Calculated properties

[r²SCAN] ZrVGe in I4/mmm: atomic volume = 16.9 Å³/atom
[HSE] ZnIn2TiO6 in R3, -4.5% uniaxial strain along [0001], other dimensions held: calculated minimum direct energy gap = 4.324 eV
[WC] Pd3Zr3TiHf2Mg3 in Cmm2, no. 35: calculated E_gap = 0.00 eV
[rVV10] Ti3S2Se4 in P-3m1, no. 164: atomic volume = 21.4 Å³/atom
[r2SCANh] Hg2SnGeP4 in I-4: calculated E_gap = 0.70 eV
[r2SCAN+SOC] Al3Pt4La in R-3m, no. 166: calculated E_gap = 0.00 eV
[vdW-DF3-opt2] SnY2CaN in P4/mmm, no. 123: N(E) within ~0.2 eV of EF = 0.421 states/eV per atom
[r2SCAN+D4] Ag3SO4F in P-43m, -1% uniaxial strain along [110]: calculated minimum direct energy gap = 2.279 eV
[GGA-PBEsol] Pb3SiO8 in Cmmm, no. 65: calculated E_gap = 0.00 eV
[GGA-PBEsol] LaAl2SiSn in P3m1, no. 156 (remark: without LO-TO splitting): highest optical phonon frequency at Γ = 351 cm⁻¹
[GGA-PBEsol] MgHgSe2 in I-42d, +2% uniaxial strain along [001], other dimensions held (remark: without LO-TO splitting): highest optical phonon frequency at Γ = 277 cm⁻¹
[DFT-LDA] Sc2C in P-3m1: atomic volume = 17.0 Å³/atom
[GFN1-xTB (tight binding)] B3 beryllium telluride, +2.4% biaxial strain in the (110) plane: strain energy = 14.87 meV/atom, average in-plane stress (σxx + σyy)/2 (tensile > 0) = 4.497 GPa
[DFT-LDA] Mg2ScPb in P4/mmm (remark: without LO-TO splitting): highest optical phonon frequency at Γ = 266 cm⁻¹
[optB88-vdW] D022-GaMn3 in I4/mmm, no. 139, -2% uniaxial strain along [001]: N(E) within ~0.2 eV of EF = 0.830 states/eV per atom, ⟨vF⟩ = 2.779 10⁵ m/s, spin polarization ratio near the Fermi energy = -53.28 %, highest spin magnetic moment among all atomic sites = 2.883 μ_B [measured: unstrained GaMn3 (I4/mmm): ordered moment = 2 μB (powder, for Mn, neutron diffraction)]
[MACE-MPA-0+D3(BJ) (machine-learned potential)] Ga5InP6 in P3m1, no. 156: atomic volume = 21.2 Å³/atom